[DFT (PBEsol)] Mg2Al5 [I4/mmm], Cd substituting for Mg, 1 in 10: near-Fermi-level density of states (DOS, window half-width ≈ 0.4 eV) = 0.376 states/eV per atom
[DFT (r2SCAN)] PdNiSi2 [Pmm2], point defect C_Si (next to 2 Ni, 4 Pd and 4 Si), 6.25% C substitution: near-Fermi-level density of states (DOS, window half-width ≈ 0.4 eV) = 0.279 states/eV per atom
[DFT (r2SCAN)] In2GaSb3 [P3m1], point defect Sn_Ga, 1 in every 4 substituted: near-Fermi-level density of states (DOS, window half-width ≈ 0.4 eV) = 0.124 states/eV per atom
[HSE03] monoclinic HfO2(0 1 0) [P2_1/c], 7.8 Å thin film: computed E_g^dir = 2.826 eV [lab value: bulk HfO2 (monoclinic, P21/c): smallest direct gap = 5.61 eV (powder, 300 K, diffuse reflectance)]
[DFT (PBE)] AlAs, (001) film, thickness ~8 Å, B replacing the outermost Al atoms: computed bandgap energy = 0.00 eV
[DFT (PBEsol)] EuAg4Au [Cmmm]: maximum site-projected spin moment = 6.589 μB, ΔE_mix vs. P6/mmm EuAu5 and P6/mmm EuAg5 = -14.44 meV atom⁻¹
[GFN1-xTB (tight binding)] CSi3 [P-4m2], neutral Si vacancy (next to 4 Si), 32-atom cell: near-Fermi-level density of states (DOS, window half-width ≈ 0.4 eV) = 0.080 states/eV per atom
[PET-OMat-S (machine-learned potential)] CoNiAl2 [P2_1]: isotropic shear modulus μ (Hill approximation) = 70.70 GPa, Young's modulus E in the Hill approximation = 183.9 GPa, Poisson's ratio (Voigt–Reuss–Hill average) = 0.300, polycrystalline longitudinal sound velocity = 6.513 km/s, isotropic aggregate V_S = 3.478 km/s, Debye temperature from elastic wave velocities = 502.6 K
[DFT (PBE)] TiCoNiAl [P4mm]: volume = 12.8 Å3/atom
[EAM (force field)] Fe3Ni2 [C2/m]: volume = 11.1 Å3/atom
[DFT (PBE)] HfZr2TiN2(0 1 0) [Amm2], 15.4 Å thin film: surface formation energy = 2.18 J/m²
[DFT (PBEsol)] ullmannite NiSbS: formation energy = -0.41 eV/atom
[MACE-MPA-0+D3(BJ) (machine-learned potential)] LiNbO3-type LiTaO3(11-20), 7.8 Å thin film: surface formation energy = 1.59 J/m²
[DFT (PBEsol)] HfZr2NbN4 [P-6m2], (11-20) surface, 7.7 Å film: near-Fermi-level density of states (DOS, window half-width ≈ 0.2 eV) = 0.595 states/eV per atom
[MACE-MPA-0 (machine-learned potential)] ordered Sc0.8In0.2N [C2/m], point defect C_N (next to 6 Sc), 1 in every 15 substituted: energy of substitution = 3.28 eV
[SCAN] Fe5Co4Pd [P4/mmm], point defect Ru_Co (8-fold site), 12.5% Ru substitution: near-Fermi-level density of states (DOS, window half-width ≈ 0.4 eV) = 0.578 states/eV per atom, spin polarization near E_F = -49.87 %, net spin magnetisation per cell = 44.9 μB, maximum site-projected spin moment = 3.134 μB
[DFT (PBE)] CsMnI3 [P6_3/mmc], neutral point defect V_I, cell size N_atoms = 30 (remark: doubtful): net spin magnetisation per cell = 0.001 μB, maximum site-projected spin moment = 4.273 μB
[DFT (r2SCAN)] RuPtAl2 [Fm-3m], point defect Ga_Al, 12.5% Ga substitution: a-axis lattice constant = 6.015 Å, mean distance between the dopant and its 8 nearest neighbours = 2.610 Å, change in average atomic volume = 0.433 %
[MACE-MPA-0 (machine-learned potential)] Ba3AlAs3 [Cmce], neutral point defect As_Al, relative to the pure elements, supercell of 28 atoms: formation energy = 1.55 eV
[DFT (LDA)] Cd2SSe [R3m] (remark: doubtful: it includes the strain energy of another functional's geometry): formation energy = -0.57 eV/atom
[MACE-MPA-0 (machine-learned potential)] AgBiPI [R3m]: wavenumber of the lowest-lying optical phonon at the Brillouin zone centre (negative if imaginary) = 23.08 cm-1
[DFT (PBE)] Mg3B2O6 [Pnnm] (remark: doubtful: it includes the strain energy of another functional's geometry): formation energy = -2.64 eV/atom
[HSE06@PBE] antifluorite Li2Te(1 1 1), 11.2 Å thin film: electron affinity = 1.48 eV
[WC] zinc-blende InAs [F-43m]: volume = 28.7 Å3/atom [lab value: volume = 27.79 Å³/atom (diffraction)]